Calculated properties

formula  space group  method  result  experiment
stibnite-type bismuth sulphide  -  r2SCAN+rVV10  electron mass (along a) 0.33 m_e; electron mass (along b) 0.46 m_e; electron mass (along c) 1.4 m_e  electron mass = 0.76 m_e (polycrystal, 3.4e+19 carriers per cm³, 295 K)
La6CSe5  No. 12  r2SCAN+rVV10  resistivity times mean free path along worst axis 23.1 ×10⁻¹⁶ Ω m²  -
CsPuBr6  R-3m  r2SCAN+rVV10  sizes of spin moments (with spin-orbit coupling, Pu) 3.24 μB  -
Mn5Ga3Ge2  No. 63  r2SCAN  electrons per atom (filled shells, Mn 3d) 5.7; band centre from the Fermi level (filled shells, Mn 3d) -2.83 eV; electrons per atom (filled shells, Ga 4s) 1.2; band centre from the Fermi level (filled shells, Ga 4s) -6.74 eV; electrons per atom (filled shells, Ga 4p) 2.3; band centre from the Fermi level (filled shells, Ga 4p) -3.64 eV  -
UPt2Ge2  No. 129  r2SCAN  plasma frequency 3.13 eV; rms Fermi velocity 3.99 ×10⁵ m/s; resistivity times mean free path 21.5 ×10⁻¹⁶ Ω m²; lowest plasma frequency 2.23 eV; highest plasma frequency 3.50 eV; resistivity times mean free path along best axis 18.0 ×10⁻¹⁶ Ω m²  -
YMg2In  No. 123  r2SCAN  wavelength (dip in reflectance) 610 nm; reflectance (dip in reflectance) 52 %  -
Y6Rh2C  No. 14  r2SCAN  elastic constant (C44) 32.0 GPa; elastic constant (C55) 21.5 GPa; elastic constant (C66) 33.8 GPa; elastic constant (C15) -1.1 GPa; elastic constant (C25) -0.1 GPa; elastic constant (C35) -4.3 GPa  -
BaP15  No. 2  r2SCAN+rVV10  elastic constant (C45) -0.8 GPa; elastic constant (C46) -2.8 GPa; elastic constant (C56) -8.2 GPa  -